DFT results

AgCoO2 (space group R-3m), -0.75% uniaxial strain along [0001] / CHGNet 0.3.0+D3(BJ) (machine-learned potential) / min. optical phonon freq. at Γ (imag. as negative) 65.64 cm⁻¹
Ge2ZrTiO6 (space group I4mm), at 15 GPa / MACE-MPA-0 (machine-learned potential) / volume per atom 12.3 Å^3/atom
PbTlI<sub>3</sub> (space group Cmcm) / PBE / effective mass of electrons 0.37 m_0
Al<sub>2</sub>Zr<sub>5</sub>C<sub>3</sub> (space group R-3m), -0.8% uniaxial strain along [0001] / PET-OMAD-S (machine-learned potential) / volume per atom 16.1 Å^3/atom
NbPb<sub>2</sub>ScO<sub>6</sub> (space group Amm2) / PBEsol / calculated direct band gap 2.664 eV [expt.: NbPb2ScO6 (alloy, Pm-3m): band gap = 3.2 eV (optical absorption edge)]
AlY<sub>3</sub>N<sub>4</sub> (space group R-3m), on the lattice of Y3ScN4 / PBE / average distance from each atom to its closest neighbor 2.388 Å / average of the 6 shortest interatomic distances from the Al site 2.283 Å
Bi<sub>2</sub>Ag<sub>2</sub>Au (space group Cmce), -2.4% biaxial strain in the (100) plane / PBEsol / volume per atom 22.1 Å^3/atom
SnAgNi<sub>2</sub> (space group Fm-3m) / PBE / electronic DOS g(E<sub>F</sub>) 0.580 states/eV per atom / mean magnitude of the group velocity on the Fermi surface 6.091 10⁵ m/s